OFR2 run on BeFe2Si [Fm-3m] finished: mean atomic volume = 9.5 Å3/atom
HSE06 run on 87R-SiC [R3m], +0.75% uniaxial strain along [1-100] finished: mean atomic volume = 10.3 Å3/atom; vs expt.: unstrained SiC (R3m): volume = 10.35 Å³/atom (diffraction)
PBEsol run on Ni3PtAg5 [Imm2], spins ferromagnetic finished: mean atomic volume = 14.4 Å3/atom
PBEsol run on Ca3HgO [Pm-3m] finished: mean atomic volume = 21.9 Å3/atom